DFT results

silica (P6222, hexagonal); PBEsol+D3(BJ); heat of formation: -2.88 eV/atom; vs observed: SiO2 (P3221): formation enthalpy = -910.6 kJ/mol (298.15 K, CODATA key value)
Al3As2Sb (P3m1, trigonal), +1.5% biaxial strain parallel to (10-10); LDA; calculated minimum direct energy gap: 0.612 eV
CuFe3O2F6 (P21/c, monoclinic); PBE+U; net magnetic moment μ: 0.00 μB per atom
iridium; LDA; atomic volume: 13.8 Å³ per atom; vs observed: volume = 14.15 Å³/atom (diffraction)
Ba2ZrTiO6 (Pmm2, orthorhombic), uniaxial [100] strain of -0.8%; PBEsol; atomic volume: 13.8 Å³ per atom
MgGaAlSe4 (I-4), at 2 GPa; r2SCAN; hole effective mass (harmonic mean over directions): 0.747 mₑ
CrPI (P-6m2); PBE; net magnetic moment μ: 0.84 μB per atom
PbSnO2, 2D sheet; LDA; ionisation energy: 5.05 eV
Ba3Ti2SnO9 (Pmm2, orthorhombic); HSE06; calculated energy band gap: 3.35 eV
B2AlP2As (P3m1, trigonal); TPSS; atomic volume: 15.3 Å³ per atom
ordered Mg0.5Zn0.5O (P3m1, trigonal), +1% biaxial strain parallel to (10-10); HSE06@PBE; calculated minimum direct energy gap: 3.382 eV; vs observed: Mg0.5Zn0.5O (alloy, P63mc): band gap = 4.5 eV (film)
In2GeSiO7 (Cm, monoclinic), under +1.5% shear between [100] and [010]; LDA; calculated minimum direct energy gap: 2.337 eV